DFT results

formula & space group & case & functional & result & experimental value \\
\hline
ordered AlAs0.5Sb0.5 & F-43m, No. 216 & -0.5% biaxial strain in the (001) plane & GGA-PBEsol & volume 25.9 A^3/atom & - \\
Al2NP & R3m & +1.2% biaxial strain in the (0001) plane & GGA-PBEsol & E_strained − E_unstrained 2.416 meV/atom; direction-averaged in-plane stress σ_ip (positive for tension) 2.298 GPa & - \\
VP2O7 & P21/c & -2.4% biaxial strain in the (001) plane, other dimensions held & PET-OMat-S (machine-learned potential) & E_strained − E_unstrained 5.138 meV/atom; direction-averaged in-plane stress σ_ip (positive for tension) -2.537 GPa & - \\
ScTiN2 & P4/mmm & P4/mmm order with 22% unlike pairs & GGA-PBE & density of states within about 0.4 eV of the Fermi energy 0.281 states/eV per atom & - \\
GeMn5NiSn & Amm2, No. 38 & -1.5% uniaxial strain along [001] & MACE-MPA-0 (machine-learned potential) & volume 13.2 A^3/atom & - \\
P2S6Sn & - & two-dimensional crystal, +4% biaxial strain in its plane & HSE & calculated VBM–CBM gap 2.13 eV & - \\
tungsten disulphide & P63/mmc, No. 194 & -3% biaxial strain in the (0001) plane & PBE+D3(BJ) & minimum optical phonon frequency ω_min at the Γ point (imaginary modes negative) 30.98 1/cm; mean clamped-ion dielectric constant 11.55; orientationally averaged refractive index in the long-wavelength limit 3.399 & unstrained WS2 (3R, R3m): electronic permittivity = 6.8 (along c, from reflectance at 0.83 um, at liquid-nitrogen temperature); unstrained WS2 (layered, uniaxial, P63/mmc): refractive index = 2.44 (at 1550 nm, along c, spectroscopic ellipsometry) \\
ordered Sn0.1875Si0.3125Ge0.5 & Cm, No. 8 & Cm order with 50% unlike pairs & GFN1-xTB (tight binding) & G_H 32.35 GPa; Hill Young's modulus E_H 84.54 GPa; Hill-averaged Poisson ratio 0.306; calculated Vickers hardness (empirical relation) 4.886 GPa; polycrystalline P-wave velocity 5.057 km/s; v_t (polycrystal) 2.671 km/s & - \\